First-principles data

- Pt₂PdNiSi₄ in Pm, at 5 GPa: DFT (LDA) density of states within about 0.2 eV of the Fermi energy 0.287 states/eV per atom
- α-dilanthanum trisulfide, under biaxial strain of +1% in the (001) plane: HSE03 calculated band gap Eg 1.42 eV [expt.: unstrained La2S3 (phase not stated): band gap 2.77 eV]
- sodium ferrite in C2/m, biaxially strained by +1.5% in the (001) plane, cell otherwise fixed: LAK maximum local spin moment 4.129 μB [expt.: unstrained NaFeO2 (β, Pna21): ordered moment 4.2 μB (for Fe, 290 K)]
- Cd3ZnTe4 in P-43m: DFT-PBEsol bulk elastic modulus 44 GPa
- rutile tin(IV) oxide, under biaxial strain of -1% in the (001) plane: DFT-PBE (remark: without LO-TO splitting) highest phonon wavenumber at q = 0 (without LO–TO splitting) 723 cm^-1 [expt.: unstrained SnO2 (rutile (cassiterite), P42/mnm): highest zone-centre phonon 773 cm⁻¹ (Raman)]
- Hf₂RuNi in P4/mmm, under biaxial strain of +1% in the (001) plane: DFT (r2SCAN) density of states within about 0.2 eV of the Fermi energy 0.655 states/eV per atom
- MnFe in Pm3̄m, uniaxially strained by -3% along [111]: DFT-PBEsol unit cell dimension a 2.758 Å, crystal density 8.777 g/cc, nearest-neighbor distance averaged over all atoms 2.329 Å, shortest Fe–neighbor distance in the first coordination shell 2.329 Å, longest center-to-vertex distance in the Fe coordination polyhedron 2.408 Å, mean transverse strain ε_trans 0.713 %
- perovskite sodium trifluorozincate, under biaxial strain of -3% in the (001) plane: DFT-PBE (remark: doubtful) harmonic average of the effective mass of holes over crystal directions 1.653 m0
- Nb₂CrSe₄ in C2/m, uniaxially strained by +1% along [100]: GFN1-xTB (tight binding) density of states within about 0.2 eV of the Fermi energy 1.731 states/eV per atom, energy difference ΔE with respect to the unstrained lattice 0.625 meV atom⁻¹, longitudinal stress in uniaxial tension (+) or compression (−) 1.230 GPa
- CoRu3Si8 in R-3m: DFT (LDA) calculated band gap Eg 0.00 eV
- Fe₄RhCo₃ in P4/mmm, under biaxial strain of -3.6% in the (001) plane: DFT (r2SCAN) net magnetization 2.29 μ_B/atom
- PtCoB₂ in P2₁/m: PW91 density of states within about 0.2 eV of the Fermi energy 0.510 states/eV per atom
- In₂GaAlP₄ in Pm: PET-OMat-S (machine-learned potential) E_form -0.37 eV atom⁻¹
- ordered MgS₀.₂Te₀.₈ in R3m: DFT-PBEsol average volume per atom 31.0 Å3/atom
- 1T-HfSe2 in P-3m1, +1% biaxial strain in the (0001) plane: PET-OMat-S+D3(BJ) (machine-learned potential) energy difference ΔE with respect to the unstrained lattice 2.238 meV atom⁻¹, direction-averaged in-plane stress σip (positive for tension) 1.420 GPa
- β-disodium disulfide, under biaxial strain of -1.5% in the (112̄0) plane: PET-MAD-S 1.6 (machine-learned potential) energy difference ΔE with respect to the unstrained lattice 1.664 meV atom⁻¹, direction-averaged in-plane stress σip (positive for tension) -0.851 GPa
- TlAlPAs in P3m1: RPBE (remark: without LO-TO splitting) highest phonon wavenumber at q = 0 (without LO–TO splitting) 343 cm^-1
- silicon(IV) oxide in Pna2₁, under biaxial strain of -1.5% in the (001) plane: Vashishta (force field) average volume per atom 13.8 Å3/atom [expt.: unstrained SiO2 (P3221): volume 12.58 Å³/atom (298 K, diffraction)]
- EuAgO2 in R-3m: DFT-PBE E_form -1.90 eV atom⁻¹
- Ga₆P₃As₂Sb in P1, using the In₆P₃As₂Sb cell parameters: r²SCAN+D3(BJ) calculated band gap Eg 0.00 eV
- Li₂InPb in Fm3̄m: DFT-PBEsol crystal density 6.927 g/cc, nearest-neighbor distance averaged over all atoms 2.968 Å, unit cell dimension a 6.855 Å, ⟨d⟩ from the In site to its 8 NNs 2.968 Å
- VFeO₃ in R3: DFT-PBE crystal density 5.062 g/cc, nearest-neighbor distance averaged over all atoms 1.958 Å, unit cell dimension a 5.045 Å, unit-cell edge length c 13.82 Å, ⟨d⟩ from the V site to its 6 NNs 1.991 Å
- ordered AlP₀.₅As₀.₅ in P4̄m2, shear strain of +1.5% between the [001] and [110] directions: GW (G0W0@PBE) calculated band gap Eg 2.07 eV
- Sr2MnFeO6 in P4/mmm, +1.6% biaxial strain in the (100) plane: MACE-MPA-0 (machine-learned potential) energy difference ΔE with respect to the unstrained lattice 5.010 meV atom⁻¹, direction-averaged in-plane stress σip (positive for tension) 4.122 GPa
- PdCrO2 in C2/m, -1.5% uniaxial strain along [010]: HSE03 maximum local spin moment 2.331 μB [expt.: unstrained PdCrO2 (delafossite, R-3m): ordered moment 2.2 μB (single crystal, for Cr, 2 K, single-crystal neutron diffraction)]
- Zn₇S₄Se₃ in R3m, under biaxial strain of -0.75% in the (0001) plane: DFT-PBEsol average volume per atom 20.4 Å3/atom
- ordered W₀.₅Mo₀.₅S₂, two-dimensional structure, uniaxial strain εxx = -2%, x ∥ shortest lattice vector: Stillinger-Weber (force field) energy difference ΔE with respect to the unstrained lattice 3.998 meV atom⁻¹, 2D uniaxial stress σ (positive in tension) -2.294 N/m
- InGa3S4 in P3m1, +3% uniaxial strain along [1-100]: PBE+D3(BJ) energy difference ΔE with respect to the unstrained lattice 5.288 meV atom⁻¹, longitudinal stress in uniaxial tension (+) or compression (−) 2.559 GPa
- CoPd in Fd-3m: DFT-PBEsol (remark: doubtful: it includes the strain energy of another functional's geometry) relative energy E_rel (reference: R3̄m ordering) 4.227 meV atom⁻¹
- SnGa₂Te₄, two-dimensional structure: hybrid DFT (HSE06) calculated band gap Eg 0.00 eV
- W₂VN₃ in Pmn2₁: LDA (VWN) density of states within about 0.4 eV of the Fermi energy 0.513 states/eV per atom
- La4Mn3O10 in I4/mmm: PBE+U E_form -3.05 eV atom⁻¹